HfZr2TiN4 in P4mm by MACE-MPA-0 (machine-learned potential) (remark: without LO-TO splitting) => highest-frequency Γ mode without LO–TO splitting 543 cm⁻¹
trigonal InAuS2 in P3m1, no. 156 by PET-MAD-S 1.6 (machine-learned potential) => lowest optical-branch frequency at the BZ center (negative for an imaginary mode) 24.93 cm⁻¹
SnGe6Pb in P3m1, +0.75% biaxial strain in the (0001) plane by DFT (LDA) => N(E) within ~0.2 eV of EF 0.122 states/eV per atom, avg. in-plane stress (+ = tension) 0.929 GPa
TaHf2Se6, two-dimensional structure, +3.2% equibiaxial in-plane strain by r2SCAN+rVV10 => calculated bandgap energy 0.00 eV
Ge2PBr, two-dimensional structure by HSE06@PBE => calculated minimum direct energy gap 1.818 eV
tetragonal GaPbMn6C2 in P4/mmm, no. 123 by DFT-PBE => magnetic moment 0.89 μB/atom
rhombohedral BiSb3Se4Te2 in R3m, no. 160 by PBE+D3(BJ) => calculated bandgap energy 0.29 eV
Ni2HgSi in P4/mmm, at 12 GPa by DFT-PBE => cell length a 2.798 Å, c 6.449 Å, calculated density 11.38 g/cm^3, average nearest-neighbour interatomic distance 2.456 Å, min. Ni–1NN distance 2.345 Å, longest Ni bond length in the first coordination shell 2.798 Å
rhombohedral Sb in R-3m, no. 166 by DFT-PBEsol => volume per atom 29.8 Å^3/atom; vs measured: volume = 29.96 Å³/atom (4 K, diffraction)
CoNiAl2 in Cmmm, -0.5% biaxial strain in the (001) plane by MEAM (force field) (remark: doubtful: it relaxed to a cell whose proportions differ from the given one's by over 8%) => total energy per atom referenced to zero strain 0.424 meV/atom, avg. in-plane stress (+ = tension) -1.172 GPa
W4S5Se3 in Cm, -1% uniaxial strain along [001] by GFN1-xTB (tight binding) => calculated minimum direct energy gap 1.589 eV
InGaN2 in P-4m2 by PET-OMAD-S (machine-learned potential) => polycrystalline shear modulus in the Voigt-Reuss-Hill approximation 69.92 GPa, VRH Young's modulus 181.8 GPa, stiffness matrix element C11 266.8 GPa, stiffness matrix element C12 61.66 GPa, stiffness matrix element C13 123.6 GPa, stiffness matrix element C33 216.5 GPa
tetragonal ordered Mg0.5Zn0.5Te in P-4m2, no. 115 by PBEsol+SOC => volume per atom 30.7 Å^3/atom
monoclinic Li5In3O4 in C2/m, no. 12 by SevenNet-0 (machine-learned potential) => polycrystalline shear modulus in the Voigt-Reuss-Hill approximation 19.42 GPa, VRH Young's modulus 50.76 GPa
chlorargyrite (AgCl) by PBE+D3 => volume per atom 21.1 Å^3/atom; vs measured: volume = 21.33 Å³/atom (diffraction)
2H-CuScO2 in P63/mmc, no. 194, under biaxial strain of +0.8% in the (0001) plane by DFT-PBEsol => calculated bandgap energy 2.35 eV; vs measured: unstrained CuScO2 (3-layer polytype, R-3m): optical gap = 3.88 eV (powder, UV-vis absorption spectra)
rhombohedral GeSi13 in R3, no. 146 by DFT-PBEsol => transverse elastic wave velocity in the polycrystal 4.868 km s⁻¹, θD^el 589.3 K
monoclinic Al3Ga2InAs6 in Pm, no. 6, applied [010]–[001] shear of +3% by DFT-PBE => calculated bandgap energy 0.72 eV
tetragonal MoCSi in I4mm, no. 107, under biaxial strain of +2% in the (001) plane by DFT-PBEsol => volume per atom 11.8 Å^3/atom
ordered W0.5Mo0.5Te2, two-dimensional structure, +1.6% equibiaxial in-plane strain by HSE06@PBE => CBM depth below vacuum 3.41 eV
Sb2Te3, two-dimensional structure, uniaxially strained in-plane by +2%, normal to a shortest lattice vector by DFT (LDA) => cell length a 4.181 Å, lattice constant b 10.57 Å, average nearest-neighbour interatomic distance 2.893 Å, thickness excluding van der Waals radii 6.345 Å, min. Sb–1NN distance 2.829 Å, longest Sb bond length in the first coordination shell 3.290 Å
hexagonal ordered CdS0.5Se0.5 in P-6m2, no. 187, under biaxial strain of +2.4% in the (0001) plane by DFT (r2SCAN) => total energy per atom referenced to zero strain 8.938 meV/atom, avg. in-plane stress (+ = tension) 2.821 GPa
monoclinic NiPd3Pt4Si8 in Pm, no. 6, +3% biaxial (001) strain at constant perpendicular cell length by DFT (r2SCAN) (remark: doubtful) => total energy per atom referenced to zero strain 30.37 meV/atom
tetragonal Al2LuLaO6 in I-42m, no. 121, under biaxial strain of -2% in the (001) plane by DFT-PBEsol => cell length a 5.125 Å, c 7.620 Å, calculated density 7.696 g/cm^3, average nearest-neighbour interatomic distance 1.972 Å, min. Lu–1NN distance 2.252 Å, longest Lu bond length in the first coordination shell 2.252 Å
rock-salt LaS in Fm-3m by DFT-PBE => N(E) within ~0.2 eV of EF 0.578 states/eV per atom, Fermi-surface average of vF 6.896 10⁵ m/s, polycrystalline shear modulus in the Voigt-Reuss-Hill approximation 40.81 GPa, VRH Young's modulus 104.9 GPa, stiffness matrix element C11 193.3 GPa, stiffness matrix element C12 25.01 GPa
monoclinic GeSiN2O in Cm, no. 8, under biaxial strain of -0.75% in the (100) plane by PET-MAD-S 1.6 (machine-learned potential) => volume per atom 12.7 Å^3/atom
monoclinic Cd3S2Se in C2/m, no. 12 by DFT-PBEsol => volume per atom 20.7 Å^3/atom
CdAlInTe4 in I-4 by DFT-PBE => me* 0.14 m_0
monoclinic CoIrGeSi in P21, no. 4, uniaxial strain ε = -1% along [001] by DFT (r2SCAN) (remark: doubtful: the average over energy may be far from the value at the Fermi level itself, and can even change the other way) => N(E) within ~0.2 eV of EF 0.311 states/eV per atom
tetragonal ordered ZnSe0.5Te0.5 in P-4m2, no. 115 by DFT-PBE => transverse elastic wave velocity in the polycrystal 2.154 km s⁻¹, θD^el 240.5 K
wurtzite MgO by DFT-PBE => low-frequency dielectric constant 6.1; vs measured: MgO (phase not stated): static permittivity = 9.6 (single crystal, 77 K)
trigonal Ga4TeSe2S in P3m1, no. 156, P3m1 chemical order, 25% hetero-pairs by SevenNet-0+D3(BJ) (machine-learned potential) => polycrystalline shear modulus in the Voigt-Reuss-Hill approximation 13.74 GPa, VRH Young's modulus 35.38 GPa, stiffness matrix element C11 64.07 GPa, stiffness matrix element C12 24.51 GPa, stiffness matrix element C13 11.80 GPa, stiffness matrix element C33 37.94 GPa